1. Cu2CdGeSe2Te2 (space group Fmm2, no. 42): DFT-PBEsol volume 25.2 Å³ per atom
2. Al4Te3O3 (space group Cm): MACE-MPA-0 (machine-learned potential) volume 22.1 Å³ per atom
3. Mg2SnSiN4 (space group I-42m, no. 121): MACE-MPA-0+D3(BJ) (machine-learned potential) volume 12.1 Å³ per atom
4. Sr4BaS5 (space group I4/m): DFT-r2SCAN volume 28.8 Å³ per atom
5. Mn2Rh3Ge (space group P-3m1, no. 164), under an applied pressure of 6 GPa: SevenNet-0 (machine-learned potential) volume 13.6 Å³ per atom
6. AuSn2Bi (space group P4/mmm, no. 123): PET-OMat-S (machine-learned potential) volume 26.0 Å³ per atom
7. Ca3CdO (space group Pm-3m, no. 221): r2SCAN+rVV10 volume 22.8 Å³ per atom
8. Cd5S2SeTe2 (space group R-3m, no. 166): PET-MAD-S 1.6 (machine-learned potential) volume 23.7 Å³ per atom
9. C10H24N2NiO6 (space group C2, no. 5): rVV10 (remark: doubtful: two programs disagree under rVV10) volume 8.7 Å³ per atom [measured: volume = 8.98 Å³/atom (293 K, diffraction)]
10. Hf4Nb3C6 (space group R-3m): DFT-r2SCAN volume 13.7 Å³ per atom
11. Ca2SnO4 (space group I4/mmm, no. 139), under an applied pressure of 16 GPa: vdW-DF3-opt2 volume 12.5 Å³ per atom [measured: Ca2SnO4 (Pbam) at ambient pressure: volume = 13.02 Å³/atom (diffraction)]
12. half-Heusler ErNiSb (space group F-43m, no. 216): DFT-HSE06 volume 20.6 Å³ per atom [measured: volume = 20.55 Å³/atom (diffraction)]
13. SnGe13Si2 (space group P3m1, no. 156): PET-OMAD-S (machine-learned potential) volume 23.0 Å³ per atom
14. MgSn4S2Te3 (space group I4/mmm, no. 139): PET-OMat-S (machine-learned potential) volume 28.5 Å³ per atom
15. Sr2ZnPBi (space group Cmc21, no. 36): PET-MAD-S 1.6+D3(BJ) (machine-learned potential) volume 28.3 Å³ per atom
16. Tl2PdF3I (space group Amm2, no. 38): DFT-PBEsol volume 22.0 Å³ per atom
17. HfPt4Se7Te3 (space group P3m1): r2SCAN+rVV10 volume 23.4 Å³ per atom
18. ZrScGa4 (space group P6/mmm, no. 191): DFT-HSE06 volume 17.6 Å³ per atom
19. K2TaNbO6 (space group P4/mmm, no. 123): DFT-r2SCAN volume 12.7 Å³ per atom
20. Ga4NAs2P (space group R3m, no. 160): DFT-r2SCAN volume 19.2 Å³ per atom
21. CsTaI3 (space group P63/mmc, no. 194): DFT-r2SCAN volume 39.0 Å³ per atom
22. Na3PTe4 (space group Pmn21, no. 31): DFT-PBEsol volume 32.3 Å³ per atom
23. Zn2In2GaGe (space group P1, no. 1): DFT-r2SCAN volume 19.9 Å³ per atom
24. HgAsP (space group R3m, no. 160): DFT-r2SCAN volume 26.1 Å³ per atom
25. SmB5C (space group P4mm, no. 99): DFT-PBEsol volume 9.5 Å³ per atom
26. Lu8O8H7F (space group R3m), at 5 GPa: PET-MAD-S 1.6+D3(BJ) (machine-learned potential) volume 11.2 Å³ per atom
27. CeAsSb (space group P4/nmm, no. 129): PET-OMat-S (machine-learned potential) volume 25.6 Å³ per atom
28. Rh2O3(II)-type Fe2O3: PET-OMat-S (machine-learned potential) volume 10.3 Å³ per atom [measured: Fe2O3 (R-3c): volume = 10.06 Å³/atom (diffraction)]
29. BaMnAl6 (space group P4/mmm, no. 123): DFT (LDA) volume 19.5 Å³ per atom
30. Al3Se2 (space group R-3m, no. 166): DFT-r2SCAN volume 19.8 Å³ per atom
31. Ag2PbSe3 (space group Cmc21, no. 36): MACE-MPA-0 (machine-learned potential) volume 29.6 Å³ per atom
32. VPd2Ge (space group I4/mmm, no. 139): PET-OMat-S (machine-learned potential) (remark: not the ground state) volume 14.8 Å³ per atom